DFT results

| Crystal | Space group | System | Theory | Result | measured |
|---|---|---|---|---|---|
| tetragonal Pt5Au | P4/mmm | - | r2SCAN | DOS near EF (about ±0.2 eV) 1.365 states/eV per atom | - |
| orthorhombic dicobalt nitride (Co2N) | Pbcn | - | HSEsol | atomic volume 8.4 Å³ per atom | Co2N (Pnnm): volume = 9.52 Å³/atom (diffraction) |
| tetragonal CoPt5 | P4/mmm | in the unit cell of CoAu5 | PBEsol | DOS near EF (about ±0.2 eV) 1.635 states/eV per atom; spin polarization around the Fermi energy -18.79 %; largest atomic spin magnetic moment 2.086 μB; orbital moment of the most magnetic element 0.071 μB | - |
| Cs3K3H4F2 | C2 | - | HSE06 | calculated E_gap 4.06 eV | - |